Simulation summary

Calculations on InP (indium phosphide) with DFT (LDA) yield an atomic volume of 24.6 Å3/atom. In the lab, InP (F-43m) shows a volume of 25.03 Å³/atom (diffraction).
With DFT (r2SCAN), we obtain for ZrTi2CN2 (P3m1) (uniaxial strain ∥ [1-100]: -2%) an a-axis length of 3.073 Å, a cell length c of 7.643 Å, a density of 5.960 g cm⁻³, a mean nearest-neighbor separation of 2.146 Å, a smallest first-neighbour distance of carbon of 2.129 Å and a largest C–ligand distance in the first coordination shell of 2.264 Å.
Calculations on In3Ge (indium germanide) (Fm-3m) with PW91 (remark: doubtful) yield an electronic density of states near the Fermi level (within about 0.2 eV) of 0.380 states/eV per atom.
Calculations on Mg2GeSiO6 (Cc) (+2.4% (010) biaxial strain) with HSE06@PBE yield a theoretical minimum vertical band gap of 5.314 eV.
With PW91, we obtain for TlReS4 (thallium rhenium sulfide) (I41/amd) (remark: doubtful: it includes the strain energy of another functional's geometry) an E_f of -0.25 eV atom⁻¹.
Calculations on 2H delafossite GaCuO2 (+1.6% (0001) biaxial strain) with MACE-MPA-0+D3(BJ) (machine-learned potential) yield an atomic volume of 11.5 Å3/atom. Experimentally, unstrained GaCuO2 (R-3m) has a volume of 11.32 Å³/atom (diffraction).
With DFT (LDA), we obtain for Ni (+1.5% (111) biaxial strain) an electronic density of states near the Fermi level (within about 0.2 eV) of 1.711 states/eV per atom, an average vF of 2.814 10⁵ m/s, an electron spin polarization in an energy window around EF of -79.79 % and a maximum atom-resolved spin moment of 0.646 μB. In the lab, unstrained Ni (Fm-3m) shows an ordered moment of 0.6 μB (for Ni, reduced to saturation at 0 K).
With DFT (LDA), we obtain for L11 CuNi (uniaxial strain ∥ [1-100]: -2.4%) an atomic volume of 10.3 Å3/atom.
Calculations on MgGeN2 (P3m1) with PET-OMat-S+D3(BJ) (machine-learned potential) yield a lowest optical phonon frequency at Γ (imaginary shown as negative) of 142.2 cm^-1.
Calculations on intermetallic Hf5Nb3 (Pm) with DFT (r2SCAN) yield an electronic density of states near the Fermi level (within about 0.2 eV) of 1.026 states/eV per atom.
With SevenNet-0 (machine-learned potential), we obtain for CoAl (R-3m) (+0.75% uniaxial strain along [11-20]) a strain energy of 0.175 meV atom⁻¹ and a longitudinal stress in uniaxial tension (+) or compression (−) of 0.549 GPa.
With PET-OMAD-S+D3(BJ) (machine-learned potential), we obtain for WMoSe4 (tungsten molybdenum selenide) (P-6m2) (-1.2% (0001) biaxial strain) an atomic volume of 18.4 Å3/atom.
With DFT (LDA), we obtain for Ag2MnSnS4 (silver manganese tin sulfide) (I-42m) a maximum atom-resolved spin moment of 3.756 μB.
Calculations on ZrVN2 (zirconium vanadium nitride) (Pmm2) (using the NbVN2 cell parameters) with DFT (r2SCAN) yield an electronic density of states near the Fermi level (within about 0.2 eV) of 0.629 states/eV per atom and an average vF of 2.589 10⁵ m/s.
With PET-OMAD-S (machine-learned potential), we obtain for SnSi5C2Ge4 (Pm) (-1.5% (001) biaxial strain) an atomic volume of 17.2 Å3/atom.
With PET-OMat-S (machine-learned potential), we obtain for intermetallic ZrMoMn2Ru4 (R-3m) (remark: without LO-TO splitting) a top zone-centre optical mode of 225 cm^-1.
Calculations on a 2D sheet of NiCl2 (nickel chloride) (in-plane εxx = εyy = +2.4%) with PBE+U yield an ionization energy of 7.88 eV.
Calculations on CaZn2Ga2 (P4/nmm) (on the lattice of BaZn2Ga2) with DFT (PBE) yield an electronic density of states near the Fermi level (within about 0.2 eV) of 0.395 states/eV per atom.
Calculations on a 2D sheet of BiMnSbTe4 with rSCAN (remark: doubtful) yield a CBM effective mass of 0.11 m0.
With DFT (PBEsol), we obtain for intermetallic Fe2PtNi (I4/mmm) an atomic volume of 12.1 Å3/atom.
With PBE+D3(BJ), we obtain for B1 AgCl (-1.5% (110) biaxial strain) a strain energy of 1.098 meV atom⁻¹ and a mean biaxial stress (tension positive) of -0.553 GPa.
Calculations on RbAgO (rubidium silver oxide) (I4/mmm) (using the KAgO cell parameters) with HSE06@PBE yield a theoretical band gap Eg of 2.98 eV.
With PBE+D3(BJ), we obtain for Si2CO2 (I-4m2) a lowest optical phonon frequency at Γ (imaginary shown as negative) of 265.6 cm^-1, a direction-averaged optical dielectric constant of 3.865, a static refractive index n(0) averaged over directions of 1.966 and a signed birefringence (nε − nω) of -0.244.
With DFT (PBEsol), we obtain for MgFeGa4O8 (magnesium iron gallium oxide) (F-43m) (at 9 GPa) an a-axis length of 8.246 Å, a density of 5.769 g cm⁻³, a mean nearest-neighbor separation of 1.949 Å and a mean distance d_avg of the 4 nearest atoms from the Mg site of 1.936 Å.